Computed values

- VTiSi2 (Immm, #71), ε_[001] = +3%, uniaxial: r²SCAN mean density of states in a window of roughly ±0.2 eV centred on EF 0.568 states/eV per atom, average electron speed at the Fermi level 4.521 10⁵ m/s
- Zn5S2Se2Te (I-4m2), +3% uniaxial strain along [001], other dimensions held: PBEsol (remark: doubtful) average high-frequency dielectric constant 7.564, direction-averaged n(0) 2.750
- AgCo7Ta4 (C2/m, #12): EAM (force field) volume 14 Å^3/atom
- zinc blende Si0.5Ge0.5, +3.6% equibiaxial strain in (110): GFN1-xTB (tight binding) theoretical direct band gap 1.528 eV
- CsRb3Se6 (Cm), -4.5% biaxial strain in the (001) plane, other dimensions held: MACE-MPA-0 (machine-learned potential) (remark: doubtful: it relaxed to a cell whose proportions differ from the given one's by over 8%) energy difference ΔE with respect to the unstrained lattice 16.75 meV atom⁻¹, mean in-plane stress (negative in compression) -1.784 GPa
- scheelite-type TcAgO4, ε_[001] = +3%, uniaxial: PET-OMAD-S (machine-learned potential) volume 13 Å^3/atom [observed: unstrained TcAgO4 (I41/a): volume = 13.84 Å³/atom (100 K, diffraction)]
- ReW3S8 (Pmm2, #25), ε_[001] = +1.2%, uniaxial: PBE+D3(BJ) mean density of states in a window of roughly ±0.4 eV centred on EF 0.219 states/eV per atom, energy difference ΔE with respect to the unstrained lattice 1.470 meV atom⁻¹, longitudinal stress in uniaxial tension (+) or compression (−) 2.283 GPa
- Hg2Cd4S3Se3 (P3m1, #156): Stillinger-Weber (force field) volume 26 Å^3/atom